Experiment gives ScNbO4 (monoclinic wolframite-type, P2/c) a band gap of 4.8 eV (powder, UV-vis diffuse reflectance). When ScNbO4 (space group C2/m) is calculated with HSE12s, the calculated VBM–CBM gap is 5.18 eV. When neutral H in an interstitial position in Ba2CuGa3Ge4 (space group P-4m2) (supercell of 30 atoms) is calculated with HSE12s, the DOS within ~0.4 eV of EF is 0.242 states/eV per atom. When substitutional Ni on the Si site in SrSi2-type barium disilicide (site fraction 1/16) is calculated with DFT-r2SCAN, the ΔE_sub is -0.05 eV. When substitutional Sc on the Ge site in phenacite-type germanium nitride (site fraction 1/12) is calculated with DFT-r2SCAN, the net spin magnetic moment per cell is 1 μ_B and the highest spin magnetic moment among all atomic sites is 0.304 μ_B.